Calculated properties

Compound  Space group  Case  Method  Remark  Result  lab value
Heusler MnCo2Si  Fm-3m  -  PBE  doubtful: it includes the strain energy of another functional's geometry  formation energy from the elements -0.41 eV/atom  formation enthalpy = -169.6 kJ/mol, or -0.4394 eV/atom (powder, 298 K, high-temperature direct synthesis calorimetry)
In3GaO6  R3  -2% biaxial strain in the (0001) plane  PBEsol  -  cell volume per atom 11.7 Å^3/atom  -
PbFCl-type SrFBr  -  uniaxial strain ε = -2% along [110]  PBE  -  a-axis length 4.201 Å; unit-cell edge length c 7.730 Å; volumetric mass density 4.541 g/cm³; mean nearest-neighbor separation 2.757 Å; minimum first-shell distance around F 2.528 Å; longest F bond length in the first coordination shell 2.528 Å  unstrained SrFBr (PbFCl type, P4/nmm): a = 4.218, c = 7.337 Å
Cr6GaBi  P-6m2  -  SevenNet-0 (machine-learned potential)  -  formation energy from the elements 0.32 eV/atom  -
Bi2O3  P4_2/mcm  -  revTPSS  -  electronic density of states near the Fermi level (within about 0.2 eV) 0.059 states/eV per atom  -
Sn2Pb3CGe4  R3m  -  PBE  -  electronic density of states near the Fermi level (within about 0.2 eV) 0.182 states/eV per atom  -
Ba2FeNbO6  P4/mmm  under biaxial strain of +0.75% in the (001) plane  MACE-MPA-0 (machine-learned potential)  -  strain energy 1.219 meV per atom; average in-plane stress (tensile positive) 1.842 GPa  -
Sn2Ge3Se5  C2/m  under biaxial strain of +1% in the (001) plane  rev-vdW-DF2  -  strain energy 1.661 meV per atom; average in-plane stress (tensile positive) 1.038 GPa  -
GeS  -  two-dimensional crystal, under an in-plane biaxial strain of +1.5%  HSE06@PBE  -  electron affinity χ 2.99 eV  -
PtPd2  Cmmm  -  EAM (force field)  -  energy relative to the ordered I4/mmm structure 17.55 meV per atom  -
Mn2NiCdSb2  R3m  -3% (10-10) biaxial strain, out-of-plane dimension fixed  PBEsol  -  total magnetic moment per atom 1.20 μ_B/atom  -
zinc-blende SiGe  F-43m  -  PBE  -  cell volume per atom 22.5 Å^3/atom  -
Ti6GaBSb  P-6  uniaxial strain ε = +1% along [0001]  PBE  -  a-axis length 6.984 Å; unit-cell edge length c 3.440 Å; volumetric mass density 5.594 g/cm³; mean nearest-neighbor separation 2.547 Å; minimum first-shell distance around Ga 2.740 Å; longest Ga bond length in the first coordination shell 2.745 Å  -
NaYSi2O6  P4/mmm  -  PBEsol  -  effective mass of electrons 0.41 mₑ  -
Ba2ScNbO6  P4/mmm  under biaxial strain of -2% in the (001) plane  PBEsol  doubtful  direction-averaged hole mass mh (harmonic mean) 1.578 mₑ  -
ZrTiC2  R-3m  -  PET-OMAD-S (machine-learned potential)  -  ΔE relative to C2/m -14.16 meV per atom  -
PdCoOS  R3m  -1% biaxial strain in the (11-20) plane  PBE  -  computed energy band gap 0.00 eV  -
zinc-blende CdS  F-43m  under biaxial strain of -0.5% in the (001) plane  LDA  -  cell volume per atom 23.8 Å^3/atom  unstrained CdS (F-43m): volume = 24.81 Å³/atom (diffraction)
SnSiO4  Pc  under biaxial strain of -2% in the (001) plane  r²SCAN  -  cell volume per atom 15.2 Å^3/atom  -
Ge3Si  P-4m2  -3% biaxial strain in the (100) plane, other dimensions held  LDA  -  strain energy 25.76 meV per atom; average in-plane stress (tensile positive) -6.907 GPa  -
HfC  P6_3mc  -1.5% (0001) biaxial strain, out-of-plane dimension fixed  PBE  -  computed minimum vertical band gap 0.819 eV  -
GeBiSb3Te7  P3m1  +3% (0001) biaxial strain, out-of-plane dimension fixed  LDA  -  computed minimum vertical band gap 0.161 eV  -
CoPdSi2  P2_1  under biaxial strain of -4.5% in the (001) plane  PBEsol  -  longest Pd bond length in the first coordination shell 3.072 Å; (001) out-of-plane strain 8.424 %  -
W3Mo  P2/m  -  PBE  -  a-axis length 2.747 Å; unit-cell edge length b 4.500 Å; unit-cell edge length c 5.266 Å; volumetric mass density 16.77 g/cm³; mean nearest-neighbor separation 2.747 Å; conventional unit-cell parameter β 99.95 deg  -
Cd3S2Se  P3m1  at p = 3 GPa  PBE  -  cell volume per atom 26.1 Å^3/atom  -
Fe3Pt3Pd2Ni4  Pmm2  +3.38% shear strain between [010] and [100]  EAM (force field)  -  strain energy 3.374 meV per atom; stress in shear 2.551 GPa  -
Sr2SnNbO6  P4/mmm  -  TPSS  -  electronic density of states near the Fermi level (within about 0.2 eV) 0.329 states/eV per atom  -
Nb4VSe8  P6_3/mmc  -  HSE06  -  total magnetic moment per atom 0.15 μ_B/atom  -
Ba2ZrTiO6  Fm-3m  at p = 5 GPa  PBEsol  -  computed minimum vertical band gap 2.373 eV  -
zinc-blende BeO  -  -  Tersoff (force field)  -  cell volume per atom 7.4 Å^3/atom  BeO (P63mc): volume = 6.90 Å³/atom (diffraction)
K2TaNbO6  Amm2  under biaxial strain of +1.5% in the (001) plane  HSE06  -  computed energy band gap 2.98 eV  unstrained KTa0.5Nb0.5O3 (alloy): band gap = 3.6 eV
Ni2PI  Pmn2_1  in the Cr2PI lattice  SCAN  -  electronic density of states near the Fermi level (within about 0.2 eV) 0.596 states/eV per atom  -